First-principles data

At the evGW0@r2SCAN level, ZrSiS<sub>4</sub> (space group I4<sub>1</sub>/amd, tetragonal) (4 GPa) shows a calculated lowest direct bandgap of 3.085 eV.
According to HSE06, InB<sub>3</sub>P<sub>3</sub>As (space group Cm, monoclinic) has a calculated lowest direct bandgap of 0.892 eV.
According to PBE0@PBE, wurtzite AlAs (-2% strain applied along the [0001] axis) has a calculated lowest direct bandgap of 2.900 eV. Measurements on unstrained AlAs (F-43m) find a smallest direct gap of 3.01 eV (300 K).
According to HSE06, Lu<sub>2</sub>GeTe (space group I-42d, tetragonal) (using the In<sub>2</sub>GeTe cell parameters) has a calculated lowest direct bandgap of 0.787 eV.
At the BEEF-vdW level, N-Nb<sub>2</sub>O<sub>5</sub> (-1.2% equibiaxial strain in (001)) shows a calculated lowest direct bandgap of 2.394 eV. Experiment gives unstrained Nb2O5 (orthorhombic T-phase, Pbam) a band gap of 3.42 eV (powder, UV-vis spectroscopy).
According to HSE06, In3GaPAs3 (space group P3m1) (+0.75% biaxial strain in the (0001) plane) has a calculated lowest direct bandgap of 0.535 eV.
At the DD-RSH-CAM level, orthorhombic MgSiN<sub>2</sub> (space group Pna2<sub>1</sub>, orthorhombic) (+0.8% strain applied along the [001] axis) shows a calculated lowest direct bandgap of 6.800 eV. Experimentally, MgSiN2 (Pna21) has a smallest direct gap of 6.35 eV (film, optical transmittance).
According to B3LYP, Pb4Cu4TeSSe4 (space group P-1) (+2.4% biaxial strain in the (100) plane) has a calculated lowest direct bandgap of 1.325 eV.
According to rVV10, C<sub>10</sub>H<sub>8</sub>N<sub>2</sub>S<sub>2</sub> (space group P2<sub>1</sub>/c, monoclinic) (1.5 GPa) has a calculated lowest direct bandgap of 2.717 eV.
At the SOGGA11-X level, C<sub>18</sub>H<sub>12</sub> (space group C2/c, monoclinic) shows a calculated lowest direct bandgap of 4.735 eV. When it is measured, the optical gap is 3.3 eV (20 K, transmission EELS).
According to HSE03, Mg<sub>4</sub>SSe<sub>3</sub> (space group P3m1, trigonal) has a calculated lowest direct bandgap of 3.581 eV.
According to HSE06, LiAcFeH6 (space group P3m1) (-0.5% uniaxial strain along [0001]) has a calculated lowest direct bandgap of 2.820 eV, an energy difference ΔE with respect to the unstrained lattice of 0.105 meV per atom and a stress along the uniaxial loading direction (positive for tension) of -0.505 GPa.
At the BEEF-vdW level, K<sub>2</sub>O (space group Pnma, orthorhombic) shows a calculated lowest direct bandgap of 2.008 eV.
At the HSE06 level, HfO<sub>2</sub> (space group Fm-3m, cubic) (using the NpO<sub>2</sub> cell parameters) shows a calculated lowest direct bandgap of 4.783 eV. As measured, unstrained HfO2 (monoclinic, P21/c) has a smallest direct gap of 5.61 eV (powder, 300 K, diffuse reflectance).
At the DD-r2SCANH level, rhombohedral S (space group R-3, rhombohedral) (0.5 GPa) shows a calculated lowest direct bandgap of 3.909 eV.
At the MN12-SX level, MgGa<sub>2</sub>O<sub>4</sub> (space group Pnma, orthorhombic) shows a calculated lowest direct bandgap of 5.224 eV.